Simulation summary

compound  symmetry  case  functional  remark  result  measured
ZrSn3Te7Se  Pm  -  rVV10  -  mean atomic volume 32.6 A^3/atom  -
tetragonal Zr-Ti-Ag compound ZrTi₂Ag  P4/mmm  -  HSE06  -  D(E) averaged from about 0.2 eV below to about 0.2 eV above EF 0.734 states/eV per atom; average Fermi velocity 2.683 10⁵ m/s  -
trigonal CdZn₄Te₅ (cadmium zinc telluride)  P3m1  biaxially strained by -2% in the (0001) plane  r²SCAN  without LO-TO splitting  highest Γ-point phonon frequency 205 1/cm  -
rhombohedral LiAlSn₂O₆ (lithium aluminum tin oxide)  R3  -  HSE06  -  calculated band gap 4.27 eV  -
rhombohedral CaMnF₆ (calcium manganese fluoride)  R3̄  -4.5% uniaxial deformation along [0001]  PBEsol  doubtful: two programs disagree under PBEsol  mean atomic volume 14.9 A^3/atom  -
NiB  Cmcm  +2.25% shear strain between [100] and [010]  MACE-MPA-0 (machine-learned potential)  -  strain energy Es 1.555 meV per atom; τ 2.782 GPa  -
orthorhombic CoGe₂ (cobalt germanide)  Cmce  biaxially strained by -1.5% in the (001) plane  WC  -  D(E) averaged from about 0.4 eV below to about 0.4 eV above EF 0.428 states/eV per atom  -
monoclinic Nb-Ni-Ga compound NbNi₄Ga  C2/m  biaxially strained by -2% in the (010) plane  r2SCAN-L  -  D(E) averaged from about 0.2 eV below to about 0.2 eV above EF 0.597 states/eV per atom  -
monoclinic Ga₄TeSe₃  Pm  -  PET-OMAD-S+D3(BJ) (machine-learned potential)  -  ΔHf -0.44 eV per atom  -
In4S4TeSe  Imm2  -  r²SCAN  -  softest optical mode frequency at q = 0 (negative if unstable) 35.75 1/cm; average high-frequency dielectric constant 4.966; direction-averaged n(0) 2.228  -
Mg2Zn4S5Se  Pmm2  -  HSE06  -  mean atomic volume 17.2 A^3/atom  -
Sc₂MgSe₄ spinel  -  -  PET-MAD-S 1.6 (machine-learned potential)  -  ΔHf -1.84 eV per atom  -
Al7P3As3Sb  R3m  on the lattice of Ga7P3As3Sb  HSE06  -  calculated band gap 0.74 eV  -
tetragonal Pd-Au-Al compound Pd₂AuAl₃  P4/mmm  -  PBEsol  -  softest optical mode frequency at q = 0 (negative if unstable) 53.02 1/cm; e-ph resistivity at 300 K (I ∥ ab) 9.103 micro-ohm cm; c-axis electron-phonon resistivity at 300 K 10.65 micro-ohm cm; λe-ph 0.454; electron mean free path at 300 K 12.29 nm  -
tetragonal MgCdF₄ (magnesium cadmium fluoride)  I4₁md  -  PET-MAD-S 1.6 (machine-learned potential)  -  mean atomic volume 13.0 A^3/atom  -
rhombohedral Mg₄Se₃O₅  R3  -  PBEsol  -  mean atomic volume 13.8 A^3/atom  -
α-Ti  P6₃/mmc  -  TM  -  mean atomic volume 17.1 A^3/atom  volume = 17.66 Å³/atom (diffraction)
2H-SiGe  -  under 2 GPa  AM05  -  softest optical mode frequency at q = 0 (negative if unstable) 66.55 1/cm  -
orthorhombic Y₂AlSi₂ (yttrium aluminum silicide)  Immm  -  MS2  -  D(E) averaged from about 0.2 eV below to about 0.2 eV above EF 0.448 states/eV per atom  -
tetragonal Pd-Pt compound Pd₅Pt  P4/mmm  using the Pd₅Ni cell parameters  LDA  -  D(E) averaged from about 0.2 eV below to about 0.2 eV above EF 1.958 states/eV per atom  -
tetragonal Rh₄ZnGe₂ (rhodium zinc germanide)  P4/mmm  -  optB88-vdW  -  D(E) averaged from about 0.2 eV below to about 0.2 eV above EF 0.321 states/eV per atom  -
Ir2Ag3  R-3m  -  SevenNet-l3i5 (machine-learned potential)  -  ΔHf 0.32 eV per atom  -
BaSrZrPdO6  F-43m  -  r²SCAN  doubtful  direction-averaged hole mass mh (harmonic mean) 2.293 m_e  -
hexagonal InSnSb (indium tin antimonide)  P6₃mc  -  PBEsol  without LO-TO splitting  highest Γ-point phonon frequency 133 1/cm  -